When a slab cut parallel to the (0001) plane of Cu3Sn (about 9 Å thick, with Ga for the outermost Sn) is calculated with PBE, the work function is 4.62 eV.
When a 2D sheet of PbZnO2 [P4mm, tetragonal] (4 layers) is calculated with rVV10 (remark: doubtful), the work function is 4.68 eV.
We ran r²SCAN on the (0001) surface of AuInSn [R-3m] (22.9 Å film) and found that its work function is 4.32 eV.
When a slab cut parallel to the (010) plane of Fe2Co (about 8 Å thick ({110} on the underlying cubic axes), with Al for the outermost Fe) is calculated with PBEsol, the work function is 4.59 eV.
When Hf2CN(010) [Pmmn, orthorhombic] (4.5 Å film) is calculated with LDA, the work function is 2.64 eV.
When the (100) surface of NbW2Si6 [C2/m] (11.9 Å film) is calculated with PBEsol, the work function is 4.91 eV.
We ran LDA on TiMo2(010) [P21/m, monoclinic] (11.0 Å film) and found that its work function is 4.72 eV.
We ran BLYP on MoNiSi(110) [F-43m, cubic] (9.8 Å film) and found that its work function is 4.14 eV.
When HfMoSi(001) [Pnma, orthorhombic] (4.1 Å film) is calculated with PBEsol, the work function is 4.40 eV.
We ran optB88-vdW on a 2D sheet of TaSnS4 [P2/m, monoclinic] (3 layers) and found that its work function is 5.93 eV.
We ran PBE on the (11-20) surface of B2AsSb [R3m] (5.3 Å film) and found that its work function is 5.29 eV.
When SrAlSi(11-20) [P-6m2, hexagonal] (6.4 Å film) is calculated with r²SCAN (remark: doubtful), the work function is 3.54 eV.
When Ni3Al4(001) [C2/m, monoclinic] (13.7 Å film) is calculated with PBEsol, the work function is 4.46 eV.
When the (11-20) surface of Mn2SeTe [R3m] (6.3 Å film) is calculated with PBEsol (remark: not the ground state), the work function is 4.99 eV.
We ran PBE on gallium monoselenide(11-20) [P63/mmc, hexagonal] (5.7 Å film) and found that its work function is 5.03 eV. In experiments on GaSe (P-6m2), the work function is 5.2 eV (ultraviolet photoemission in ultrahigh vacuum).
We ran r²SCAN on Ir3Pt(0001) [P63/mmc, hexagonal] (9.0 Å film) and found that its work function is 5.61 eV.